First-principles data

| formula | symmetry | case | functional | remark | result | experiment |
|---|---|---|---|---|---|---|
| Nb₅Mo intermetallic | Cmmm, #65 | - | MACE-MPA-0 (machine-learned potential) | - | average volume per atom 17.7 Å^3/atom | - |
| β-Nb2C | P-31m | - | MS-PBEl | - | DOS near E_F (about ±0.4 eV) 0.468 states/eV per atom | - |
| In3AlGa2Sb6 | P31m | - | DFT-HSE06 | - | electron band mass 0.04 m₀ | - |
| cobalt ruthenium palladium silicide (CoRuPd₂Si₂) | P-4m2, #115 | - | DFT-PBEsol | - | average volume per atom 13.3 Å^3/atom | - |
| SnGeSi₄ | I-4m2, #119 | - | GAM | - | harmonic average of the effective mass of holes over crystal directions 0.169 m₀; G_H 56.02 GPa; E_Hill 134.6 GPa; elastic stiffness coefficient c11 157.5 GPa; elastic stiffness coefficient c12 21.22 GPa | - |
| calcium gold phosphide (CaAu₂P) | Cm, #8 | - | HISS | without LO-TO splitting | highest-frequency Γ mode without LO–TO splitting 353 cm^-1 | - |
| Zr₆PtAl₂ intermetallic | P-62m, #189 | - | PET-OMAD-S (machine-learned potential) | - | frequency of the lowest Γ-point optical mode (negative values denote imaginary frequencies) 59.57 cm^-1 | - |
| BaRuF6 | R-3m | - | SevenNet-l3i5 (machine-learned potential) | - | ΔE_f -2.67 eV per atom | - |
| ScInSSe | R3m, #160 | - | DFT-PBEsol | - | elastic stiffness coefficient c44 19.30 GPa; Poisson's ratio ν_H in the Hill approximation 0.265; isotropic aggregate V_P 3.992 km/s; speed of sound (shear waves, polycrystal) 2.259 km/s; elastic-constant Debye temperature T_D 263.2 K | - |
| GaN | P42/mnm | - | DFT-PBEsol | - | frequency of the lowest Γ-point optical mode (negative values denote imaginary frequencies) 76.56 cm^-1; average κ_L at 300 K 137.3 W/(m·K); lattice contribution to the thermal conductivity normal to the c axis at 300 K 123.4 W/(m·K); c-axis lattice thermal conductivity at 300 K 165.1 W/(m·K); average κ_L at 300 K (isotopically pure) 147.7 W/(m·K) | GaN (P63mc): thermal conductivity = 200 W/(m K) (single crystal, 1e+18 carriers per cm³, in the basal plane, 298 K, n-type, laser flash), thermal conductivity = 2 W/(cm K) (single crystal, 1e+18 carriers per cm³, along c, 298 K, n-type, laser flash); GaN (phase not stated): thermal conductivity = 2.3 W/(cm K), or 230 W/(m K) (single crystal, freestanding bulk, low dislocation density) |
| TaWRu₃ intermetallic | Cmcm, #63 | - | MS-PBEl | - | DOS near E_F (about ±0.2 eV) 0.668 states/eV per atom | - |
| copper niobium arsenide (Cu₂NbAs₂) | P-3m1, #164 | - | DFT-r2SCAN | - | frequency of the lowest Γ-point optical mode (negative values denote imaginary frequencies) 95.35 cm^-1 | - |
| TiIrCu₄ intermetallic | F-43m, #216 | - | PET-MAD-S 1.6 (machine-learned potential) | - | isotropic aggregate V_P 5.237 km/s; speed of sound (shear waves, polycrystal) 2.833 km/s; elastic-constant Debye temperature T_D 406.1 K | - |
| AgCuSn₂ intermetallic | P4/mmm, #123 | - | SCAN+rVV10 | - | average volume per atom 19.7 Å^3/atom | - |
| L12 Pt₃Sn | Pm-3m, #221 | (001) in-plane biaxial strain of +2%, no out-of-plane cell relaxation | DFT-HSE06 | - | calculated bandgap energy 0.00 eV | - |
| rhombohedral lanthanum aluminium oxide | R-3c, #167 | - | DFT-PBEsol | - | frequency of the lowest Γ-point optical mode (negative values denote imaginary frequencies) 28.19 cm^-1; average ε_∞ 4.781; isotropically averaged refractive index n(λ → ∞) 2.187; birefringence Δn (n_e − n_o) -0.018 | electronic permittivity = 4.51 (perovskite, single crystal, FTIR reflectivity with factorized TO-LO fit), refractive index = 2 (single crystal, at 611 nm) |